First-principles data

At the DFT (PBEsol) level, ordered AlP$_{0.75}$As$_{0.25}$ [Pm, no. 6] (-1.5% isotropic strain within the (100) plane) shows a lattice parameter a of 9.613 Å, a length of lattice vector b of 3.847 Å, a c of 9.421 Å, a density of 2.773 g/cm^3, an average nearest-neighbor distance ⟨d$_{NN}$⟩ of 2.360 Å and a shortest center-to-vertex distance in the Al coordination polyhedron of 2.343 Å.
According to revTPSS, Co6AgNi [P-6m2] (remark: doubtful: it includes the strain energy of another functional's geometry) has an E$_{form}$ of 0.17 eV per atom.
According to r2SCAN meta-GGA, N$_{6}$Nb$_{3}$Ta$_{2}$Ti [P3m1, no. 156] (+0.8% isotropic strain within the (0001) plane) has a DOS near E$_{F}$ (about ±0.4 eV) of 0.289 states/eV per atom, a strain-induced change in total energy of 3.342 meV/atom and a mean in-plane normal stress in the tension-positive convention of 6.006 GPa.
Experiment gives TaFe2 (P63/mmc) a band gap of 0 eV (metallic, no gap). According to DFT (PBEsol), TaFe2 [Fd-3m] has a theoretical band gap of 0.00 eV.
At the PBE+D3(BJ) level, V2SSe3 [P3m1] shows a magnetic moment of 0.28 μB per atom.
Experiment gives NaCoO2 (R-3m) a highest zone-centre phonon of 586 cm⁻¹ (powder, Raman scattering). According to MACE-MPA-0 (machine-learned potential), NaCoO$_{2}$ (sodium cobalt oxide) [C2/m, no. 12] (remark: doubtful: it relaxed to a cell whose proportions differ from the given one's by over 8%; without LO-TO splitting) has a highest Γ-point phonon frequency of 400 1/cm.
According to DFT (PBE), Mg$_{2}$S$_{4}$SeZn$_{3}$ [R3m, no. 160] has an E$_{form}$ of -1.02 eV per atom.
According to revTPSS, Al2PSb [R3m] (+1% biaxial strain in the (0001) plane) has a theoretical band gap of 0.56 eV.
Experiment gives Sn (Fd-3m) a volume of 34.19 Å³/atom (diffraction). At the MS2 level, diamond cubic tin shows an average volume per atom of 34.6 A^3/atom.
According to PET-OMat-S (machine-learned potential), Ti3IrSi4 [Pm] has a Voigt–Reuss–Hill shear modulus of 68.80 GPa, an aggregate Young's modulus Y (VRH) of 180.1 GPa, a Poisson's ratio from the Hill-averaged bulk and shear moduli of 0.309, a polycrystalline P-wave velocity of 6.232 km/s, a transverse elastic wave velocity in the polycrystal of 3.278 km/s and a Θ$_{D}$ (elastic) of 447.3 K.
At the GW (G₀W₀@PBE) level, AsCa$_{2}$H$_{3}$O$_{6}$ [P$\bar{6}$2m, no. 189] shows a theoretical minimum direct energy gap of 3.052 eV.
According to GFN1-xTB (tight binding), Ge$_{2}$Sn [C2/m, no. 12] (+1% isotropic strain within the (001) plane) has a strain-induced change in total energy of 1.809 meV/atom and a mean in-plane normal stress in the tension-positive convention of 1.042 GPa.